Computed values

HSE06 predicts that antimony on the aluminum site ($\mathrm{Sb_{Al}}$) in 211 MAX phase Ti$_2$AlC (site fraction 1/8) has a substitutional energy of -0.51 eV. HSE06 predicts that the (110) surface of Pd3CuGa2 in P4/mmm (8.9 Å film) has a calculated E$_g$ of 0.00 eV. r2SCAN predicts that a neutral carbon antisite on the tin site ($\mathrm{C_{Sn}}$) in SnSi$_5$CGe$_5$ in Pmm2, #25 (48-atom supercell) has an average nearest-neighbor outward relaxation at the defect site of -0.482 angstrom and a maximum host-atom displacement of 0.492 angstrom. HSE03 predicts that a (100) slab of Cd$_2$OSe in Pnma, #62 (9.0 Å thin film) has a calculated E$_g$ of 0.60 eV. r2SCAN predicts that a neutral nitrogen vacancy defect ($\mathrm{v_{N}}$) (site 4 of 5) in Zr$_8$C$_3$N$_5$ in Cm, #8 (48-atom supercell) has an average nearest-neighbor outward relaxation at the defect site of 0.086 angstrom and a maximum host-atom displacement of 0.098 angstrom. HSE06 gives a neutral scandium vacancy defect ($\mathrm{v_{Sc}}$) (next to 6 Al, 2 Ir and 6 Sc) in Sc$_4$IrAl$_3$ in Pmmm, #47 (32-atom cell, chemical potentials of the pure elements) (remark: doubtful: it includes the strain energy of another functional's geometry) an E$_{form}$ of 1.82 eV. LDA gives the (10-10) surface of ZrNb2CN2 in P-3m1 (10.9 Å film) (remark: doubtful: it includes the strain energy of another functional's geometry) a specific surface energy of 2.74 J/m². HSE06 predicts that a neutral iridium vacancy defect ($\mathrm{v_{Ir}}$) in SrIrZnGa in R3m, #160 (32-atom cell, chemical potentials of the pure elements) (remark: doubtful: it includes the strain energy of another functional's geometry) has an E$_{form}$ of 1.40 eV. GAM gives molybdenum on the niobium site ($\mathrm{Mo_{Nb}}$) (next to 6 Nb and 2 Ti) in TiNb$_8$ in I4/mmm, #139 (site fraction 1/24) a DOS within ~0.4 eV of E$_F$ of 1.490 states/eV per atom. AM05 predicts that a (110) slab of caesium hexachloroosmate(IV) (Cs$_2$OsCl$_6$) in Fm$\bar{3}$m, #225 (10.8 Å thin film) has an E$_{vac}$ − E$_F$ of 4.91 eV. optPBE-vdW gives a (100) slab of TiCoGe$_2$ in P4/nmm, #129 (7.4 Å thin film) an E$_{vac}$ − E$_F$ of 4.49 eV. r2SCAN predicts that gallium on the germanium site ($\mathrm{Ga_{Ge}}$) (site 1 of 8) in Y$_4$FeGe$_8$ in Pmm2, #25 (site fraction 1/16) (remark: doubtful) has a net spin magnetic moment per cell of 4.574 μB. PBEsol predicts that CuPd3SrB in P6/mmm has a DOS within ~0.4 eV of E$_F$ of 0.285 states/eV per atom. HSEsol gives Cu$_2$ZrSTe$_2$ in C2/m, #12 an electron effective mass m* of 0.96 m_e. HSE06 gives a (11$\bar{2}$0) slab of CuO$_2$Br (thickness ≈ 9 Å, indices referred to the ordered cell, Co substituted for the outermost Cu) a DOS within ~0.2 eV of E$_F$ of 0.200 states/eV per atom, a spin polarization ratio near the Fermi energy of 50.71 % and a largest single-site spin moment (m$_{max}$) of 1.748 μB. HSE06 predicts that a neutral rhodium vacancy defect ($\mathrm{v_{Rh}}$) (4-fold site) in Rh$_5$GaS$_8$ in I$\bar{4}$m2, #119 (28-atom supercell) (remark: doubtful: the run may have ended in a false, metastable or unconverged electronic or spin state) has a DOS within ~0.4 eV of E$_F$ of 0.236 states/eV per atom. optB88-vdW predicts that ScRhPtIn in I$\bar{4}$m2, #119 has a DOS within ~0.2 eV of E$_F$ of 0.304 states/eV per atom and a mean Fermi speed of 6.673 10⁵ m/s. r²SCAN-L predicts that a neutral magnesium antisite on the yttrium site ($\mathrm{Mg_{Y}}$) in MgY$_2$ScC in P4/mmm, #123 (40-atom supercell) has a DOS within ~0.4 eV of E$_F$ of 0.861 states/eV per atom. r2SCAN gives Sc$_2$As in P4/nmm, #129 a DOS within ~0.4 eV of E$_F$ of 0.710 states/eV per atom. HSE06 gives a (110) slab of zinc-blende ZnPo (15.5 Å thin film) a conduction band minimum below the vacuum level of 4.00 eV. PBEsol gives a (110) slab of Co$_4$Pt in I4/m, #87 (12.0 Å thin film) an E$_{vac}$ − E$_F$ of 4.35 eV. PBEsol gives Y$_2$CuS$_2$Te$_2$O$_{14}$ in P$\bar{1}$, #2 an average volume per atom of 13.0 Å³ per atom. When Y2CuS2Te2O14 (P-1) is measured, the volume is 13.27 Å³/atom (298 K, diffraction). MS0 gives Y$_3$Sc$_2$AlPN$_5$ in P1, #1 (distant dopant pair) (remark: doubtful: it includes the strain energy of another functional's geometry) an E$_{int}$ of the pair (< 0 for attraction) of 0.366 eV. TM gives tellurium on the boron site ($\mathrm{Te_{B}}$) (site 2 of 3) in yttrium tetraboride (YB$_4$) in P4/mbm, #127 (site fraction 1/32) (remark: doubtful: it includes the strain energy of another functional's geometry) a substitutional energy of 5.18 eV.